Computed values

We ran r²SCAN+rVV10 on ZrNb2O7 (P2/c) and found that its mean atomic volume is 12.9 Å³/atom.
When MgRu (C2) is calculated with r²SCAN, the formation enthalpy is -0.06 eV atom⁻¹.
When ThOTe (P4/nmm) is calculated with r²SCAN+rVV10, the mean atomic volume is 21.7 Å³/atom. Experiment gives ThOTe (P4/nmm) a volume of 21.47 Å³/atom (diffraction).
When Al3O5H (C2/c) is calculated with r²SCAN, the density is 3.84 g/cm³, the E_compound − E_competing phases is 39 meV atom⁻¹ and the E_coh is 5.94 eV atom⁻¹.
When Ti8OsCu2Te (Pmmm) is calculated with HSE06+D3, the mean atomic volume is 15.3 Å³/atom.
When CsPO3 (P-42_1c) is calculated with r²SCAN0, the magnetization M is 0.00 μB/atom.
We ran HSE on Rb3AsTeSeS2 (P2_1/c) and found that its calculated band-gap energy is 2.52 eV.
We ran r²SCAN on VFe (Fd-3m) and found that its mean atomic volume is 12.3 Å³/atom. Experiment gives VFe (Pm-3m) a volume of 12.32 Å³/atom (diffraction).
We ran r²SCAN on K3Ga3As4 (Pnna) (spin-restricted) and found that its mean atomic volume is 27.9 Å³/atom. Experiment gives K3Ga3As4 (Pnna) a volume of 25.83 Å³/atom (diffraction).
When ScFeC2 (P4/nmm) is calculated with r²SCAN, the formation enthalpy is -0.29 eV atom⁻¹.
When Ca2FeO4 (Cmce) is calculated with r²SCAN (remark: the magnetic order is undecided), the magnetization M is 0.53 μB/atom.
We ran r²SCAN on Ta4Mn (R-3m) and found that its mean atomic volume is 16.5 Å³/atom.